formula & symmetry & case & theory & remark & top zone-centre optical mode [cm^-1] & measured \\
\hline
cubic ZnNbCu4 & F-43m & constrained to the MgNbCu4 lattice & PBEsol & without LO-TO splitting & 345 & - \\
TiSi2-type RuAl2 & - & -2% (001) biaxial strain & r²SCAN & without LO-TO splitting & 485 & - \\
orthorhombic WAl & Cmcm & - & HSE06 & without LO-TO splitting & 420 & - \\
cubic MgTaIr2 & Fm-3m & - & r²SCAN & without LO-TO splitting & 321 & - \\
RbBaBO3 & C2/m & - & r²SCAN & without LO-TO splitting & 1255 & - \\
trigonal Al2NP & P3m1 & +0.8% (11-20) biaxial strain & GAM & without LO-TO splitting & 615 & - \\
monoclinic TeI3 & Cm & - & optB88-vdW & without LO-TO splitting & 173 & - \\
trigonal PbCdSnS3 & P3m1 & - & SevenNet-0 (machine-learned potential) & without LO-TO splitting & 246 & - \\
tetragonal SrZn3Ga & I4mm & - & r²SCAN & without LO-TO splitting & 181 & - \\
trigonal ZrTiPtS6 & P3m1 & - & rVV10 & without LO-TO splitting & 347 & - \\
Sr6HfO8 & Fm-3m & - & HSE06 & without LO-TO splitting & 589 & - \\
Mg2Sn4Se5Te & P3m1 & - & MACE-MPA-0 (machine-learned potential) & without LO-TO splitting & 227 & - \\
Sc2SbBi & P63/mmc & at 2 GPa & HSE06 & without LO-TO splitting & 269 & - \\
rhombohedral Pt3SeS5 & R3 & - & optB88-vdW & without LO-TO splitting & 334 & - \\
orthorhombic V5Pt & Cmmm & constrained to the V5Ni lattice & HSE06 & without LO-TO splitting & 345 & - \\
delta-WN & P-6m2 & -1% biaxial strain in the (10-10) plane & SevenNet-0 (machine-learned potential) & without LO-TO splitting & 335 & - \\
Bi2Sc2AlN5 & R3m & - & PET-OMat-S (machine-learned potential) & without LO-TO splitting & 588 & - \\
monoclinic Sc2Ge2Te7 & C2/m & - & PBEsol & without LO-TO splitting & 232 & - \\
tetragonal LiFeF4 & I-4 & - & PBEsol & without LO-TO splitting & 618 & - \\
orthorhombic ordered GaP0.25As0.25Sb0.5 & Pmm2 & - & HSE06 & without LO-TO splitting & 332 & - \\
rhombohedral cadmium metastannate & - & -2.4% (10-10) biaxial strain & PBEsol & without LO-TO splitting & 616 & - \\
delta-AuSn & - & - & MACE-MPA-0 (machine-learned potential) & without LO-TO splitting & 143 & - \\
rhombohedral YSc2AlN4 & R-3m & -0.8% (10-10) biaxial strain & PBEsol & without LO-TO splitting & 671 & - \\
rhombohedral Pb2TeI2 & R-3m & - & optB88-vdW & without LO-TO splitting & 111 & - \\
cubic Sr2Pd & Fm-3m & - & PBEsol & without LO-TO splitting & 130 & - \\
Sr2RuInO6 & Fm-3m & on the lattice of Sr2RuAlO6 & SevenNet-0 (machine-learned potential) & without LO-TO splitting & 972 & - \\
rock-salt MgSe & Fm-3m & -2% uniaxial strain along [111] & LDA & without LO-TO splitting & 208 & - \\
NiCu5 & P2/m & - & EAM (force field) & without LO-TO splitting & 285 & - \\
tetragonal Nb2Ni3RhAl6 & I4mm & 10 GPa & PET-MAD-S 1.6 (machine-learned potential) & without LO-TO splitting & 403 & - \\
tetragonal TaW3 & P4/mmm & - & PET-MAD-S 1.6 (machine-learned potential) & without LO-TO splitting & 193 & - \\
orthorhombic In2GaSb3 & Cmc2_1 & - & PBEsol & without LO-TO splitting & 206 & - \\
CuAu-ordered CuInS2 & P-4m2 & -1% biaxial strain in the (001) plane & BEEF-vdW & without LO-TO splitting & 285 & unstrained CuInS2 (I-42d): highest zone-centre phonon 328 cm⁻¹ (infrared spectroscopy) \\